First-principles data

Within DFT-HSE06, Ga₄GeSb₂Te (I-42m) is found to have a theoretical min. direct gap of 0.91 eV and a theoretical band gap with SOC of 0.69 eV. The (110) face of HgMgSe₂ (I-42d) was studied in DFT-r2SCAN, where its valence band maximum below the vacuum level equals 6.08 eV. Within DFT-r2SCAN, O₄TiV₂ (C2/m) is found to have an average volume per atom of 10.3 Å3/atom. Ba₂S₄Ti (Pnma) was studied in DFT-HSE06, where its theoretical band-gap energy equals 2.95 eV. Within DFT-r2SCAN, BaLiP (P-6m2) is found to have a total magnetic moment per atom of 0.00 μB/atom. Within DFT-PBEsol, OScSn (P4/nmm) is found to have an average volume per atom of 17.1 Å3/atom. NaO₄V₂ (Pmmn) was studied in DFT-r2SCAN (remark: the magnetic order is undecided), where its max. atomic moment equals 1.21 Bohr magnetons, its volume magnetization μ0M equals 0.42 T and its energy by which FM order is favored over the best competing order equals 0.0 meV per magnetic atom. Within DFT-r2SCAN, Ga₃Sc₂ (Fdd2) is found to have a signed spin polarisation of the current (majority +, minority −) of 0.00 %, a minimum plasma frequency over all directions of 2.40 eV, a max. eigenvalue of the ωp tensor of 3.50 eV, a ρλ of 17.5 10⁻¹⁶ Ω m², a resistivity–mean free path product along the most favorable axis of 14.3 10⁻¹⁶ Ω m² and a worst-axis ρλ product of 28.6 10⁻¹⁶ Ω m². Within r²SCAN+rVV10, Cu₂KSe₄V (Ama2) is found to have a crystal density of 4.62 g/cc, an energy above the convex hull of competing phases of -3 meV per atom and a cohesive energy of 3.92 eV atom⁻¹. AgCu₄Zr (F-43m) (gap: HSE06) was studied in Meep, on r²SCAN, where its best focus (BF) difference between two pitches on the photomask equals 12.7 nm and its dense L/S contrast of the mask equals 93.4 %. InGaAsP (R3m) (temperature: 300, mass of: P, mass: 74.9) was studied in Boltzmann equation in r²SCAN+rVV10, with P's mass set to 74.9, where its relative coherence contribution to the lattice thermal conductivity at 300 K (BTE, r2SCAN, one element's mass changed) equals 0.34 %, its four-phonon scattering fraction for heat-carrying modes at 300 K from the Boltzmann transport equation with r2SCAN and an altered atomic mass for one element equals 13.5 %, its phonon mean free path at 50% cumulative lattice thermal conductivity at 300 K (BTE, r2SCAN, one element's mass changed) equals 108.6 nm, its lattice thermal conductivity along the a axis at 300 K from the Boltzmann transport equation in r2SCAN with the atomic mass of one element changed equals 19.11 W/m·K, its κL along b at 300 K (r2SCAN, phonon BTE, modified mass for one element) equals 19.11 W/m·K and its c-axis lattice thermal conductivity at 300 K from the Boltzmann transport equation in r2SCAN with the atomic mass of one element altered equals 17.17 W/m·K. mitrofanovite Pt3Te4 (R-3m) was studied in optB86b-vdW, where its average volume per atom equals 23.8 Å3/atom. Experimentally, it has a volume of 23.21 Å³/atom (diffraction). CaCoN (P42/mmc) was studied in DFT-r2SCAN, where its average volume per atom equals 14.9 Å3/atom. Within r²SCAN+rVV10, Zn3Zr2O7 (Cmc21) is found to have a crystal density of 5.96 g/cc, an energy above the convex hull of competing phases of 111 meV per atom and a cohesive energy of 5.68 eV atom⁻¹. O₅SrTi₂ (Cmcm) (gap: HSE06, wavelength: 589, thickness: 500) was studied in r²SCAN with independent particles and HSE06's gap, where its polarization-dependent absorption edge shift equals 0.53 eV, its absorption coefficient at 589 nm equals 0.00 per μm, its theoretical maximum solar cell efficiency for a film 500 nm thick equals 0.0 %, its high-frequency dielectric constant ε∞ in the independent-particle approximation equals 4.75 and its Abbe coefficient equals 21.3. Within DFT-r2SCAN, NiO₄W (P2/c) is found to have a formation energy of -1.99 eV atom⁻¹. Measurements on NiO4W (P2/c) find a formation enthalpy of -1127 kJ/mol, or -1.947 eV/atom. Within DFT-r2SCAN, BaCaMgP₂ (Cmc2₁) is found to have a G-modulus of 31 GPa and a Young's modulus of 77 GPa. CuZn2(AsO4)2 (P-1) was studied in r²SCAN+U (remark: without scattering by spins), where its κL along a at 300 K (BTE, r2SCAN+U) equals 7.32 W/m·K, its b-axis lattice thermal conductivity κl at T = 300 K from Boltzmann transport theory at the r²SCAN+U level equals 6.05 W/m·K, its lattice thermal conductivity along the c axis at 300 K (BTE, r2SCAN+U) equals 4.50 W/m·K, its largest principal value of the r2SCAN+U BTE lattice thermal conductivity tensor at 300 K equals 7.62 W/m·K and its average κL at 300 K without isotope scattering (r2SCAN+U, phonon BTE) equals 5.83 W/m·K. Co₂Ga₉Sc₃ (Immm) was studied in DFT-r2SCAN, where its crystal density equals 6.63 g/cc, its energy above the convex hull of competing phases equals 32 meV per atom, its cohesive energy equals 3.85 eV atom⁻¹ and its density of states at the Fermi energy equals 0.19 per eV per atom. Sc2GeTe4 (C2/m) (temperature: 300) was studied in DFT-HSE06, where its κL along c at 300 K (HSE06, phonon BTE) equals 0.98 W/m·K. Ce₃O₁₄Th₄ (C2/m) was studied in r²SCAN+rVV10, where its total magnetic moment per atom equals 0.00 μB/atom. delafossite AgLuO₂ was studied in r²SCAN+rVV10, where its formation energy equals -2.50 eV atom⁻¹. CeHf₃O₈ (P-1) was studied in DFT-r2SCAN, where its formation energy equals -3.72 eV atom⁻¹. Within r²SCAN+rVV10, the (041) surface of CsPrMnTe3 (Cmcm) is found to have a surface energy of 0.40 J m-2. half-Heusler FeNbSb was studied in DD-r²SCANH with spin-orbit coupling, where its DD-r²SCANH direct–fundamental gap difference Eg,dir − Eg equals 0.69 eV. Within HSEsol, zircon-type LuO₄P (remark: without LO-TO splitting) is found to have a highest phonon wavenumber at q = 0 (without LO–TO splitting) of 1100 1/cm. In experiments on it, the highest zone-centre phonon is 1067 cm⁻¹ (295 K, micro-Raman). Within HSE06, on the structure from r²SCANh, of the electrons alone, at long wavelengths, BaO₁₃Ti₆ (P-1) is found to have a refractive index from the HSE06 hybrid functional of 2.250 and a HSE06 birefringence of 0.077. Within an independent-particle absorption spectrum (r²SCAN+rVV10, shifted to HSE06's gap), BaIn₂Sb₄ (Pnma) is found to have a theoretical blueshift of the optical absorption onset from the electronic band gap of 0.32 eV, a birefringence at a wavelength of 589 nm of 0.944 and a refractive index at a wavelength of 589 nm of 4.66. Ga7Te10 (R32) was studied in DFT-r2SCAN, where its energy of the next band above the CBM at the same k-point, relative to the CBM equals 0.10 eV, its smallest separation ΔE_min to the next band for near-edge hole states equals 0.05 eV, its minimum eigenvalue of the hole effective-mass tensor equals 2.16 m_0, its highest hole effective mass in any crystal direction equals 4.93 m_0, its abs(Ev↑ − Ev↓) equals 0.00 eV and its splitting between the top two valence bands at the VBM equals 0.30 eV. Within Boltzmann equation in r²SCAN, with Zn's mass set to 27, BeN₄Si₂Zn (I-4) (temperature: 300, mass of: Zn, mass: 27.0) is found to have a relative coherence contribution to the lattice thermal conductivity at 300 K (BTE, r2SCAN, one element's mass changed) of 0.16 %, a four-phonon scattering fraction for heat-carrying modes at 300 K from the Boltzmann transport equation with r2SCAN and an altered atomic mass for one element of 1.9 %, a phonon mean free path at 50% cumulative lattice thermal conductivity at 300 K (BTE, r2SCAN, one element's mass changed) of 192.0 nm, a lattice thermal conductivity along the a axis at 300 K from the Boltzmann transport equation in r2SCAN with the atomic mass of one element changed of 73.24 W/m·K, a κL along b at 300 K (r2SCAN, phonon BTE, modified mass for one element) of 73.24 W/m·K and a c-axis lattice thermal conductivity at 300 K from the Boltzmann transport equation in r2SCAN with the atomic mass of one element altered of 90.41 W/m·K. BaCdHSb (P4/nmm) was studied in r²SCAN+rVV10, where its incompressibility equals 37 GPa. Within rev-vdW-DF2, Ho2CCl2 (R-3m) (remark: 4f levels left out) is found to have a theoretical band-gap energy of 0.86 eV.